Task: estimate the DFT-r2SCAN result for Mg₃Bi (space group Pm3̄m).
Answer: reflectance (450 nm) 66 %, reflectance (550 nm) 66 %, reflectance (633 nm) 64 % and reflectance (650 nm) 63 %

Q: What does DFT-r2SCAN give for Ca₂IrPd₃Sb₄ (space group P4̄m2)?
A: The absorption of a small sphere in water (400 to 700 nm) is 26 μm²/μm³ and the absorption of a small sphere in water (700 to 1350 nm) is 5.9 μm²/μm³.

Q: What does DFT-r2SCAN give for WFe₁₄Ge (space group Cmmm)?
A: The site moments (W) is -0.54 μB and the site moments (Ge) is -0.08 μB.

Task: estimate the r2SCAN+U result for Bi₃Mn₂O₇ (space group Cm).
Answer: nearest neighbours (Mn–O) 1.89 Å and nearest neighbours (Bi–O) 2.14 Å

Q: What does DFT-r2SCAN give for Rb₅Zr₂F₁₃ (space group C2/m)?
A: The nearest neighbours (Zr–F) is 2.05 Å and the nearest neighbours (Rb–F) is 2.70 Å.

Q: What does DFT-r2SCAN give for LaIr₅P₂ (space group Immm)?
A: The electrons per atom (filled shells, La 5d) is 2.2, the band centre from the Fermi level (filled shells, La 5d) is -3.24 eV, the electrons per atom (filled shells, La 4f) is 0.3, the band centre from the Fermi level (filled shells, La 4f) is -1.83 eV, the electrons per atom (filled shells, Ir 5d) is 7.9 and the band centre from the Fermi level (filled shells, Ir 5d) is -3.21 eV.

Q: What does DFT-r2SCAN give for LaSiB (space group P6̄m2)?
A: The bulk modulus is 116 GPa.

Task: estimate the DFT-r2SCAN result for YZn₃N₃ (space group P6₃/mmc).
Answer: mean Bader charge (Y) 1.98 e, mean Bader charge (Zn) 1.01 e and mean Bader charge (N) -1.67 e

Task: estimate the r2SCAN+rVV10 result for C2H2Cl2N2PbS2 (space group P212121).
Answer: bulk over shear modulus 1.92, longitudinal sound speed 3.04 km/s, transverse sound speed 1.69 km/s, mean sound speed 1.88 km/s, Debye temperature 218 K and minimum lattice thermal conductivity 0.54 W/(m K)

Task: estimate the DFT-r2SCAN result for Ta₁₀Nb₃ (space group P1̄).
Answer: states at the Fermi level per eV per atom of its element (Ta 5d) 1.07 and states at the Fermi level per eV per atom of its element (Nb 4d) 1.05

Q: What does r2SCAN+rVV10 give for C₅H₉N₂O₈Yb (space group C222₁)?
A: The bulk over shear modulus is 3.06, the longitudinal sound speed is 5.05 km/s, the transverse sound speed is 2.41 km/s, the mean sound speed is 2.71 km/s, the Debye temperature is 375 K and the minimum lattice thermal conductivity is 1.2 W/(m K).

Task: estimate the r2SCAN+rVV10 result for SrPdPtBi₂ (space group P2₁/m).
Answer: bulk modulus 81 GPa

Task: estimate the DFT-HSE06 result for Mg3HgS4 (space group Pmn21).
Answer: theoretical band gap 3.2 eV

Task: estimate the r2SCAN+U shifted to the HSE06 gap result for bastnäsite (Ce(CO₃)F).
Answer: refractive index at 589 nm (across c) 1.69 and refractive index at 589 nm (along c) 1.76
As measured, it has a refractive index of 1.717 (bastnaesite, at 589 nm, in the basal plane) and a refractive index of 1.817 (bastnaesite, at 589 nm, along c).

Task: estimate the DFT-r2SCAN result for PuSi (space group Pnma).
Answer: unscreened plasma energy of free electrons 1.88 eV, least unscreened plasma energy over polarisations 1.77 eV, lowest plasmon 14.29 eV, sunlight absorbed by an opaque piece 54 %, daylight through a 10 nm film 30 % and width of hyperbolic range 0.00 eV

Task: estimate the DFT-r2SCAN result for Ca₈RhSn₂ (space group C2/m).
Answer: mean Bader basin volume (Ca) 18.3 Å³, mean Bader basin volume (Rh) 67.4 Å³ and mean Bader basin volume (Sn) 62.2 Å³

Task: estimate the DFT-r2SCAN result for YSc₃As₄ (space group Cmmm).
Answer: resistivity times mean free path along worst axis 71.9 ×10⁻¹⁶ Ω m²

Q: What does DFT-HSE06 give for KCuUSe₃ (space group Cmcm)?
A: The theoretical band gap is 2.1 eV.

Task: estimate the DFT-r2SCAN result for Mg₅CdO₆ (space group C2/m).
Answer: distance to the next valence band 0.39 eV

Q: What does DFT-r2SCAN give for SrAg₂ZnF₆ (space group P2₁/c)?
A: The energy above hull is 60 meV/atom, the cohesive energy is 3.89 eV/atom and the density is 5.50 g/cm³.

Task: estimate the r2SCAN+rVV10 result for In(TeO₃)Cl (space group P2₁/c).
Answer: hole density of states mass 5.3 m_e, effective density of valence states at 300 K 3e+20 per cm³ and distance to the next valence band 0.02 eV

Task: estimate the DFT-HSE06 result for tetragonal double perovskite Sr₂GaSbO₆.
Answer: theoretical band gap 3.2 eV
In experiments on Sr2GaSbO6 (I4/m), the band gap is 3.52 eV (powder, 295 K, diffuse reflectance).

Task: estimate the DFT-r2SCAN result for NiScPa₂S₅ (space group Cmc2₁).
Answer: electrons per atom (filled shells, S 3p) 4.4 and band centre from the Fermi level (filled shells, S 3p) -4.92 eV

Q: What does DFT-r2SCAN give for Ca₃Mg₂In (space group P4/mmm)?
A: The formation energy is -0.3 eV per atom.

Task: estimate the DFT-r2SCAN result for La₅AuSn₂ (space group Pbam).
Answer: field gradient Vzz (Sn) -4.74 ×10²¹ V/m² and field gradient's asymmetry (Sn) 0.86

Task: estimate the DFT-r2SCAN result for Y₄Ni₂GaGe₄ (space group C2/m).
Answer: plasma frequency 2.59 eV, rms Fermi velocity 3.91 ×10⁵ m/s, resistivity times mean free path 30.4 ×10⁻¹⁶ Ω m², lowest plasma frequency 2.07 eV, highest plasma frequency 2.94 eV and resistivity times mean free path along best axis 24.5 ×10⁻¹⁶ Ω m²

Task: estimate the DFT-r2SCAN result for LaNdZr₂O₇ (space group Imma) (remark: 4f levels left out).
Answer: energy above hull 1 meV/atom and density 6.16 g/cm³

Q: What does r2SCAN+rVV10 give for CsLiYCl₅ (space group C2/c)?
A: The field gradient Vzz (Cs) is 7.97 ×10²¹ V/m², the field gradient's asymmetry (Cs) is 0.32, the quadrupole coupling size (Cs) is 0.661 MHz, the highest NQR line (Cs) is 0.140 MHz, the field gradient Vzz (Li) is -0.035 ×10²¹ V/m² and the field gradient's asymmetry (Li) is 0.77.

Task: estimate the DFT-HSE06 result for FePaSi₂O₈ (space group I4̄m2).
Answer: sizes of the largest moments within atomic spheres (Fe) 4.20 μB

Q: What does r2SCAN+rVV10 give for Cs2Rb2CdAs2 (space group R-3m)?
A: The formation energy is -0.5 eV per atom.

Q: What does DFT-r2SCAN give for Y₂CuIn₈ (space group P4/mmm)?
A: The elastic constant (C11) is 97.6 GPa, the elastic constant (C12) is 38.0 GPa, the elastic constant (C13) is 48.6 GPa, the elastic constant (C33) is 96.3 GPa, the elastic constant (C44) is 18.7 GPa and the elastic constant (C66) is 29.9 GPa.

Q: What does DFT-r2SCAN give for BaAuAl (space group P4/nmm)?
A: The wavelength (dip in reflectance) is 660 nm and the reflectance (dip in reflectance) is 55 %.